Task: estimate the PBE result for IrRhCo8 (P3m1) (+1.5% biaxial strain in the (0001) plane).
Answer: magnetization M 1.42 μ_B/atom

Task: estimate the PBE result for Co4NbTa (P-3m1) (under biaxial strain of +2% in the (0001) plane).
Answer: magnetization M 0.40 μ_B/atom

Q: What does PBEsol give for CoMnNa2As2 (P-4m2) (under biaxial strain of +1.6% in the (110) plane, other dimensions fixed) (remark: doubtful)?
A: The magnetization M is 0.25 μ_B/atom.

Q: What does PBE give for InCrO3 (Pna21) (+2.4% biaxial strain in the (100) plane)?
A: The magnetization M is 0.60 μ_B/atom.

Q: What does PBEsol give for MnSnO3 (R3c) (-3% biaxial strain in the (0001) plane)?
A: The magnetization M is 0.00 μ_B/atom.

Q: What does PBEsol give for PdAgCo2 (P2/m) (uniaxial strain ε = +0.5% along [001])?
A: The magnetization M is 0.93 μ_B/atom.

Q: What does PBEsol give for RuWO5 (I4mm) (+1.5% shear strain between [100] and [001])?
A: The magnetization M is 0.13 μ_B/atom.

Q: What does PBE give for Al2Ce2GeSi (Imm2) (uniaxial strain ε = +2% along [001])?
A: The magnetization M is 0.31 μ_B/atom.

Task: estimate the PBEsol result for FeMoTi2 (P2/m).
Answer: magnetization M 0.00 μ_B/atom

Q: What does HSE06 give for IrRb2F6 (P-3m1)?
A: The magnetization M is 0.11 μ_B/atom.

Measurements on unstrained LaCrGe3 (hexagonal, P63/mmc) find a saturation moment per atom of 0.25 μB.
Task: estimate the r2SCAN result for LaCrGe3 (P63/mmc) (+3% uniaxial strain along [11-20]).
Answer: magnetization M 0.37 μ_B/atom

Q: What does PBE give for NaMnAs (P4/nmm) (+6.75% shear strain between [110] and [001])?
A: The magnetization M is 0.00 μ_B/atom.

Task: estimate the PBE result for RuCoPtNi (Pmmm) (remark: not the ground state).
Answer: magnetization M 0.68 μ_B/atom

Q: What does rev-vdW-DF2 give for LiCrO2 (lithium chromium oxide) (C2/m)?
A: The magnetization M is 0.00 μ_B/atom.

Q: What does PBE give for Cu3Co3FeMo (P-4m2)?
A: The magnetization M is 0.57 μ_B/atom.

Task: estimate the PBE+U result for Li2MnF6 (lithium hexafluoromanganate(IV)) (P-31c) (spin-polarized, FM).
Answer: magnetization M 0.33 μ_B/atom

Q: What does PBE give for Nb4W2Co7 (R-3m)?
A: The magnetization M is 0.04 μ_B/atom.

Q: What does PBE give for PtFe6Mn (P4/mmm) (uniaxial strain ε = +1% along [110])?
A: The magnetization M is 2.10 μ_B/atom.

In experiments on Fe0.5Cu0.5Cr2S4 (alloy, F-43m), the saturation moment per atom is 0.4571 μB (4 K, SQUID magnetometry).
Q: What does vdW-DF-cx give for thiospinel Cr4FeCuS8 (remark: not the ground state)?
A: The magnetization M is 1.06 μ_B/atom.

Q: What does r2SCAN give for NiCd3Rb2F10 (P-1)?
A: The magnetization M is 0.12 μ_B/atom.

Q: What does r2SCAN give for SbNiO3 (R3)?
A: The magnetization M is 0.00 μ_B/atom.

Q: What does vdW-DF-cx give for FeBi2ScO6 (C2/m)?
A: The magnetization M is 0.25 μ_B/atom.

Task: estimate the PBE+U result for Co3MgGe2O8 (P-3m1).
Answer: magnetization M 0.00 μ_B/atom

Task: estimate the RPBE result for CoMnSrAs2 (I-4m2) (under biaxial strain of -0.8% in the (001) plane) (remark: doubtful).
Answer: magnetization M 0.30 μ_B/atom